Calculated properties

K1 S2 Sb1 (C2/c), -0.75% [010] uniaxial strain by r²SCAN => lowest optical phonon at the zone centre (negative if imaginary) 50.68 cm⁻¹, mean lattice thermal conductivity at 300 K 1.428 W/(m K), mean lattice thermal conductivity at 300 K with a single isotope of each element 1.432 W/(m K); vs observed: unstrained K1 S2 Sb1 (C2/c): thermal conductivity 1.58 W/(m K) (300 K)
Ru2 Y2 Zn1 (Immm) by LDA => volume 18.8 Å³ per atom
Sr3TiAl2O9 (P-3m1) by r²SCAN => volume 11.3 Å³ per atom
Au5 Cr2 Pt1 (I4/mmm) by PET-OMat-S (machine-learned potential) => lowest optical phonon at the zone centre (negative if imaginary) 53.84 cm⁻¹
Rh3Al5 (P4mm), on the lattice of Ag3Al5 by HSE06 => density of states within about 0.2 eV of the Fermi level 0.414 states/eV per atom
Ag4 Ni1 (I4/m) by LDA => computed band gap 0.00 eV
Ba2 Hf1 O1 S3 (Immm) by PBEsol => bulk modulus 77 GPa
YbPd2Si2 (I4/mmm) by r²SCAN => formation energy -0.89 eV per atom